HISS+SOC run on SrPdP in P63/mmc, No. 194 finished: calculated band-gap energy = 0.00 eV
r2SCAN run on Ba2Au3Si in Pmm2, No. 25 finished: average volume per atom = 27.9 Å³ per atom
PET-MAD-S 1.6 (machine-learned potential) run on MgGeO3 in C2/m, No. 12 (remark: without LO-TO splitting) finished: ω_max(Γ) = 846 cm^-1; vs observed: MgGeO3 (R-3): highest zone-centre phonon 719 cm⁻¹ (powder, 293 K, Raman spectroscopy)
r2SCAN run on In2Ge2O7 in Fd-3m finished: E_f = -1.84 eV/atom
HSE06 run on MgSc2Ni in P4/mmm, No. 123 finished: bulk modulus K = 67 GPa
PBEsol run on In3AlN2As2 in R3m, No. 160 finished: average volume per atom = 20.0 Å³ per atom
r2SCAN run on Ga2B2N3As in Cm, No. 8 finished: electron effective mass m* = 0.27 m_0
r2SCAN+D3(BJ) run on GeS2 in P42/nmc, No. 137, under +1.2% shear between [100] and [001] finished: mean NN distance = 2.233 angstrom, distance from sulfur to the closest atom in its first coordination shell = 2.233 angstrom, distance from sulfur to the furthest atom in its first coordination sphere = 2.234 angstrom
MACE-MPA-0 (machine-learned potential) run on ZrRhNiCu in Pmmm, No. 47 finished: E_f = -0.49 eV/atom
PET-MAD-S 1.6 (machine-learned potential) run on Ba2Au3Ge in Pmm2, No. 25 finished: bulk modulus K = 53 GPa
r2SCAN run on BaRhAl2 in R-3m, No. 166 (remark: doubtful) finished: in-plane Drude plasma frequency = 5.819 eV, bare c-axis plasma frequency ωp,c = 1.918 eV
PET-OMat-S (machine-learned potential) run on InAl4As4Sb in R3m, No. 160, at the lattice parameters of InAl4P4Sb finished: minimum optical phonon frequency ω_min at the Γ point (imaginary modes negative) = 23.70 cm^-1